DFT results

1. MoSSe [P-3m1]: GFN1-xTB (tight binding) (remark: doubtful: it relaxed to a cell whose proportions differ from the given one's by over 8%) calculated widest gap near the Fermi level 0.976 eV, calculated gap between filled and empty levels 0.976 eV; vs measured: MoSSe (P3m1): optical gap = 1.78 eV (film, 1 layer, 0 K, photoluminescence of the neutral exciton)
2. Ga3AlAs3Sb [Pmm2]: DFT (PBEsol) bulk modulus 65 GPa
3. HfTiSi2O8 [I-4m2], neutral Ti-on-Si antisite (site 1 of 2), 36-atom cell: revTPSS calculated widest gap near the Fermi level 2.735 eV, calculated gap between filled and empty levels 2.735 eV
4. AgCu2Sn [P-6m2], (11-20) surface, 6.1 Å film: DFT-LDA (remark: doubtful: the cells may differ in a second way, such as a distortion that only some of them made, so their differences needn't come from the stated change) density of states within about 0.2 eV of the Fermi level 0.463 states/eV per atom
5. Cd$_{2}$SeTe [P3m1, #156], (11$\bar{2}$0) surface plane, 4.4 Å film: DFT (PBE) ionization energy 5.6 eV
6. CoNi2Si6 [I4/mmm], (100) surface, 5.7 Å film: DFT (PBE) work function 5.0 eV
7. Pb$_{2}$Au$_{4}$As$_{3}$Sb [Cm, #8]: PET-MAD-S 1.6 (machine-learned potential) volume 26 Å³/atom
8. hessite (Ag$_{2}$Te): optB88-vdW calculated band gap 0.0 eV; vs measured: band gap = 0.02 eV
9. LiBi [P4/mmm], (110) surface, 11.8 Å film: r2SCAN+D3(BJ) work function 4.0 eV
10. Mo$_{2}$W$_{2}$SeTe$_{7}$ [Pm, #6], neutral tellurium monovacancy (site 5 of 7), 24-atom cell: r2SCAN+rVV10 density of states within about 0.4 eV of the Fermi level 0.336 states/eV per atom
11. AlMoB MAB phase, gallium on the aluminum site, 1 in 10: DFT (PBEsol) density of states within about 0.4 eV of the Fermi level 0.225 states/eV per atom
12. corundum-type Ga$_{2}$O$_{3}$, nitrogen on the oxygen site, 16.7% N: r2SCAN meta-GGA lattice constant a 5.047 Å, lattice constant c 13.48 Å, mean distance from the doped site to its 4 nearest neighbours 2.046 Å, change in volume per atom 2.235 %